{"formula": "cubic TiS2", "sg": "No. 227", "case": "(110) biaxial strain, ε = -2.25%", "xc": "DFT-LDA", "remark": "doubtful", "lowest optical phonon frequency at Γ (imaginary shown as negative) [cm^-1]": 113.2}
{"formula": "NbPtIr4 intermetallic", "sg": "No. 216", "xc": "hybrid DFT (HSE06)", "lowest optical phonon frequency at Γ (imaginary shown as negative) [cm^-1]": -100.9}
{"formula": "Sr4BaTe5", "sg": "I4/mmm", "xc": "DFT (r2SCAN)", "lowest optical phonon frequency at Γ (imaginary shown as negative) [cm^-1]": 29.93, "mean high-frequency relative permittivity": 5.324, "isotropically averaged refractive index n(λ → ∞)": 2.307, "birefringence Δn (n_e − n_o)": -0.001}
{"formula": "barium hafnium zirconium oxide (Ba3HfZr2O9)", "sg": "No. 164", "case": "+3.38% [0001]/[11-20] shear strain", "xc": "DFT (r2SCAN)", "lowest optical phonon frequency at Γ (imaginary shown as negative) [cm^-1]": 85.93}
{"formula": "mercury indium aluminum chloride (Hg2InAlCl4)", "sg": "No. 8", "xc": "DFT (PBEsol)", "lowest optical phonon frequency at Γ (imaginary shown as negative) [cm^-1]": 13.96}
{"formula": "Y2AsN", "sg": "No. 123", "xc": "HISS", "lowest optical phonon frequency at Γ (imaginary shown as negative) [cm^-1]": -195.4}
{"formula": "ScRhNiLi intermetallic", "sg": "No. 216", "xc": "DFT (r2SCAN)", "lowest optical phonon frequency at Γ (imaginary shown as negative) [cm^-1]": 150.6}
{"formula": "K2SiP2", "sg": "No. 72", "xc": "DFT (r2SCAN)", "lowest optical phonon frequency at Γ (imaginary shown as negative) [cm^-1]": 86.71, "mean high-frequency relative permittivity": 4.998, "isotropically averaged refractive index n(λ → ∞)": 2.236}
{"formula": "Be2Zn3SSe4", "sg": "R3m", "case": "at 4 GPa", "xc": "DFT (r2SCAN)", "lowest optical phonon frequency at Γ (imaginary shown as negative) [cm^-1]": 41.43, "mean high-frequency relative permittivity": 5.879, "isotropically averaged refractive index n(λ → ∞)": 2.425, "birefringence Δn (n_e − n_o)": 0.019}
{"formula": "Ti4N", "sg": "Pm-3m", "xc": "DFT (PBEsol)", "lowest optical phonon frequency at Γ (imaginary shown as negative) [cm^-1]": 196.2}
{"formula": "ZrAu3 intermetallic", "sg": "No. 194", "xc": "PET-MAD-S 1.6 (machine-learned potential)", "lowest optical phonon frequency at Γ (imaginary shown as negative) [cm^-1]": 15.12}
{"formula": "Cu6SnWSe4S4", "sg": "No. 44", "case": "+2.4% biaxial strain in (010), no Poisson relaxation", "xc": "DFT (PBEsol)", "lowest optical phonon frequency at Γ (imaginary shown as negative) [cm^-1]": 51.17}
{"formula": "Sr3BiBr3", "sg": "Pm-3m", "xc": "DFT (r2SCAN)", "lowest optical phonon frequency at Γ (imaginary shown as negative) [cm^-1]": 38.98}
{"formula": "potassium strontium tin telluride (K2SrSnTe4)", "sg": "No. 121", "case": "-1.5% [100] uniaxial strain", "xc": "DFT (r2SCAN)", "lowest optical phonon frequency at Γ (imaginary shown as negative) [cm^-1]": 50.93}
{"formula": "barium tantalum selenide (BaTa2Se6)", "sg": "No. 162", "xc": "HSE12s", "lowest optical phonon frequency at Γ (imaginary shown as negative) [cm^-1]": -49.77}
{"formula": "W2HfSi2C5", "sg": "No. 156", "case": "with the lattice vectors of W2TiSi2C5", "xc": "PET-MAD-S 1.6 (machine-learned potential)", "lowest optical phonon frequency at Γ (imaginary shown as negative) [cm^-1]": 42.91}
{"formula": "Te4As3PI4", "sg": "No. 156", "case": "+0.8% [1-100] uniaxial strain", "xc": "rVV10", "lowest optical phonon frequency at Γ (imaginary shown as negative) [cm^-1]": 58.83}
{"formula": "spinel ZnGa2O4", "sg": "No. 227", "case": "-1.5% [111] uniaxial strain", "xc": "DFT (r2SCAN)", "lowest optical phonon frequency at Γ (imaginary shown as negative) [cm^-1]": 131.7, "mean high-frequency relative permittivity": 3.834, "isotropically averaged refractive index n(λ → ∞)": 1.958, "birefringence Δn (n_e − n_o)": -0.014, "lab value": "unstrained ZnGa2O4 (Fd-3m): electronic permittivity = 3.78 (single crystal, infrared ellipsometry); unstrained ZnGa2O4 (spinel, Fd-3m): refractive index = 1.948 (single crystal, at 600 nm, ellipsometry)"}
{"formula": "Pb4GeS4Se", "sg": "R3m", "case": "on the lattice of Pb4SnS4Se", "xc": "SevenNet-l3i5 (machine-learned potential)", "lowest optical phonon frequency at Γ (imaginary shown as negative) [cm^-1]": -54.13}
{"formula": "Sc2Ag3 intermetallic", "sg": "No. 139", "case": "P = 10 GPa", "xc": "DFT (r2SCAN)", "lowest optical phonon frequency at Γ (imaginary shown as negative) [cm^-1]": 105.0}
{"formula": "WMoSiGe3", "sg": "No. 38", "xc": "DFT (PBEsol)", "lowest optical phonon frequency at Γ (imaginary shown as negative) [cm^-1]": 136.6, "λ_e-ph": 0.104, "electronic mean free path at T = 300 K [nm]": 22.37}
{"formula": "ordered W0.5Mo0.5S2", "sg": "No. 160", "xc": "r2SCAN+rVV10", "lowest optical phonon frequency at Γ (imaginary shown as negative) [cm^-1]": 27.66}
{"formula": "scandium indium aluminum nitride (Sc2InAl2N5)", "sg": "No. 12", "xc": "DFT (PBEsol)", "lowest optical phonon frequency at Γ (imaginary shown as negative) [cm^-1]": 160.7, "mean high-frequency relative permittivity": 7.871, "directionally averaged lattice thermal conductivity κ_L at 300 K [W/mK]": 7.637, "mean phonon thermal conductivity κ_ph at 300 K, excluding phonon-isotope scattering [W/mK]": 7.640, "isotropically averaged refractive index n(λ → ∞)": 2.805}
{"formula": "niobium sulfide (NbS2)", "sg": "No. 166", "xc": "HSE06+D3(BJ)", "lowest optical phonon frequency at Γ (imaginary shown as negative) [cm^-1]": 238.3}
{"formula": "ZrTa2Al4 intermetallic", "sg": "No. 139", "xc": "hybrid DFT (HSE06)", "lowest optical phonon frequency at Γ (imaginary shown as negative) [cm^-1]": 104.3}
{"formula": "ordered Ba0.5Sr0.5Te", "sg": "No. 166", "case": "+3% strain along the [11-20] axis, no transverse cell relaxation", "xc": "DFT (PBEsol)", "lowest optical phonon frequency at Γ (imaginary shown as negative) [cm^-1]": 73.31, "mean high-frequency relative permittivity": 6.154, "isotropically averaged refractive index n(λ → ∞)": 2.481}
{"formula": "Ba2CuIn intermetallic", "sg": "No. 225", "xc": "hybrid DFT (HSE06)", "lowest optical phonon frequency at Γ (imaginary shown as negative) [cm^-1]": 35.77}
{"formula": "TeCl3", "sg": "Cm", "xc": "DFT-LDA", "lowest optical phonon frequency at Γ (imaginary shown as negative) [cm^-1]": 51.79}
{"formula": "ordered In0.25Al0.75P", "sg": "No. 38", "case": "P = 1.5 GPa", "xc": "DFT (r2SCAN)", "lowest optical phonon frequency at Γ (imaginary shown as negative) [cm^-1]": 71.12, "directionally averaged lattice thermal conductivity κ_L at 300 K [W/mK]": 38.13, "mean phonon thermal conductivity κ_ph at 300 K, excluding phonon-isotope scattering [W/mK]": 38.22}
{"formula": "Ti5Ru", "sg": "Cmmm", "case": "+2% uniaxial strain along [100]", "xc": "CHGNet 0.3.0 (machine-learned potential)", "remark": "doubtful: it relaxed to a cell whose proportions differ from the given one's by over 8%", "lowest optical phonon frequency at Γ (imaginary shown as negative) [cm^-1]": -62.50}
{"formula": "PdAuSn", "sg": "F-43m", "xc": "SevenNet-0 (machine-learned potential)", "lowest optical phonon frequency at Γ (imaginary shown as negative) [cm^-1]": 76.45}
{"formula": "I2Br", "sg": "No. 5", "xc": "DFT-LDA", "remark": "doubtful: it relaxed to a cell whose proportions differ from the given one's by over 8%", "lowest optical phonon frequency at Γ (imaginary shown as negative) [cm^-1]": 27.64}